| Formula | Space group | System | Functional | Remark | Result | measured |
|---|---|---|---|---|---|---|
| Ta₂O₅ | Cmmm | substitutional molybdenum impurity at the tantalum site (Mo(Ta)), 1 in 8 | HSE06@PBE | - | calculated widest gap near the Fermi level 1.883 eV; calculated gap between filled and empty levels 1.808 eV; net spin moment of the cell 1 μB; largest spin moment on one atom 0.773 μB | undoped Ta2O5 (Amm2): band gap = 4.0 eV (powder, diffuse reflectance) |
| InScO₃ | R32 | neutral oxygen vacancy (V(O)) (site 1 of 2), 40-atom cell, from the pure elements | MACE-MPA-0+D3(BJ) (machine-learned potential) | - | formation energy 4.4 eV | - |
| Cu₃TaSe₃S | R3m | - | rev-vdW-DF2 | doubtful: it includes the strain energy of another functional's geometry | formation energy -0.5 eV/atom | - |
| CsK3Cl4 | R-3m | (11-20) surface, 6.9 Å film | WC | - | ionization energy 5.2 eV | - |
| La2MgIn9 | P-3m1 | neutral Mg interstitial, 36-atom cell | r2SCAN | - | largest shift of a host atom 0.489 Å | - |
| Pt2Mo-type VNi₂ | - | substitutional platinum impurity at the nickel site (Pt(Ni)), 10% Pt | PBE | - | density of states within about 0.4 eV of the Fermi level 0.807 states/eV per atom | - |
| SnTe₂ | I4₁/amd | neutral tin antisite on the tellurium site (Sn(Te)), 24-atom cell | PBEsol | - | density of states within about 0.4 eV of the Fermi level 0.516 states/eV per atom | - |
| ScAlIn₂O₆ | R3 | - | SevenNet-l3i5 (machine-learned potential) | - | formation energy -2.4 eV/atom | - |
| Hf₂InC MAX phase | P6₃/mmc | substitutional oxygen impurity at the carbon site (O(C)), 1 in 8 | r2SCAN | - | density of states within about 0.4 eV of the Fermi level 0.266 states/eV per atom | - |
| PdNiSi₂(001) surface | P2₁/m | 17.5 Å film | PBEsol | - | density of states within about 0.2 eV of the Fermi level 0.368 states/eV per atom | - |
| Rh₃AgCu₄ | P3m1 | substitutional manganese impurity at the copper site (Mn(Cu)) (next to 6 Cu and 6 Rh), 25% Mn | LDA | doubtful | largest spin moment on one atom 0.002 μB | - |
| SrCa₃Mg₈ | P3m1 | neutral magnesium vacancy (V(Mg)) (site 4 of 4), 36-atom cell | PBEsol | - | mean outward shift of the defect site's first shell of neighbours -0.009 Å; largest shift of a host atom 0.069 Å | - |
| Ge₃Si(112̄0) surface | R3m | 7.9 Å film, hydrogen-capped | r2SCAN | - | electron affinity 3.2 eV | - |
| ScIn₃Al₂N₆ | P3m1 | neutral nitrogen vacancy (V(N)) (site 6 of 6), 36-atom cell | PBEsol | - | mean outward shift of the defect site's first shell of neighbours -0.094 Å; largest shift of a host atom 0.158 Å | - |
| TaNb2N3 | P-6m2 | - | LDA | - | lattice constant a 2.918 Å; lattice constant c 8.542 Å | - |
| 2H-AlP | - | neutral aluminum antisite on the phosphorus site (Al(P)), 36-atom cell | PBEsol | doubtful: the moment doesn't fit the electron count, so bands are partly filled on this k-mesh | net spin moment of the cell 0.500 μB; largest spin moment on one atom 0.052 μB | - |
| HfVO₄ | I4₁md | - | PBE | - | volume 11 Å³/atom | - |
| delafossite CuGaO₂ | - | neutral gallium vacancy (V(Ga)), 28-atom cell | r2SCAN | - | mean outward shift of the defect site's first shell of neighbours 0.202 Å; largest shift of a host atom 0.202 Å | - |
| Th₂N₂Se | I4/mmm | neutral thorium vacancy (V(Th)), 25-atom cell | AM05 | doubtful: the moment doesn't fit the electron count, so bands are partly filled on this k-mesh | net spin moment of the cell 3.338 μB; largest spin moment on one atom 0.350 μB | - |
| WCu₅(101̄0) surface | P6₃22 | 11.7 Å film | revPBE | - | work function 3.9 eV | - |
| omega-phase Zr | - | - | LDA | - | density of states within about 0.2 eV of the Fermi level 1.007 states/eV per atom; mean Fermi velocity 3.168 10⁵ m/s | - |
| AgAlS₂(112̄0) surface | P3m1 | 12.2 Å film | PBE | - | ionization energy 5.9 eV | - |
| Au3Cu2BiIn2Sn | P3m1 | - | PBE+D3(BJ) | - | density of states within about 0.4 eV of the Fermi level 0.342 states/eV per atom | - |
| Ruddlesden-Popper Ba2PbO4 | I4/mmm | (001) surface, 13.3 Å film | HSE06@PBE | doubtful: the step to a band edge, which was taken from another method's bands, may not hold here | calculated band gap 2.7 eV | Ba2PbO4 (I4/mmm): optical gap = 1.45 eV (from a Tauc plot, at an unstated temperature, by diffuse reflectance, on a powder) |
| Si3CGe2 | P3m1 | neutral Si vacancy (next to 1 C), 24-atom cell | PBEsol | - | largest shift of a host atom 0.390 Å | - |
| Nb₄As₃P | C2 | substitutional carbon impurity at the arsenic site (C(As)) (site 2 of 2), 1 in 12 | r2SCAN | doubtful | substitution energy 2.1 eV | - |
| Na₂TaNbO₆ | R3 | - | r2SCAN | - | formation energy -2.9 eV/atom | - |
| InTaS₂Se₂ | P2₁/c | - | PET-OMAD-S (machine-learned potential) | - | bulk modulus 76 GPa | - |
| Bi2Te3 | R-3m | sheet, 1 layer | r2SCAN | - | calculated smallest direct gap 1.525 eV | bulk Bi2Te3 (R-3m): smallest direct gap = 0.18 eV |
| FeNi2Zn | Pmmm | - | PBE | doubtful: it includes the strain energy of another functional's geometry | formation energy -0.1 eV/atom | - |
| Ge₃Si₃N₈ | Imm2 | substitutional antimony impurity at the silicon site (Sb(Si)) (6-fold site), 1 in 6 | r2SCAN | doubtful: it includes the strain energy of another functional's geometry | substitution energy 6.3 eV | - |
| In₂GaAsP₂ | Cc | - | PBEsol | - | volume 24 Å³/atom | - |